First-principles data

Measurements on GaAl2N3 (alloy, P63mc) find a band gap of 4.87 eV (film, optical transmittance and reflectance). When germanium on the gallium site in GaAl2N3 (space group P63mc) (1 in 8) is calculated with RPBE+D3, the theoretical largest energy gap near the Fermi level is 2.657 eV and the theoretical energy of the lowest unoccupied state relative to the highest occupied state is 0.000 eV.

We ran AM05 on Na4Mg4Sb3P (space group Cm) (remark: doubtful: it includes the strain energy of another functional's geometry) and found that its formation energy is -0.31 eV/atom.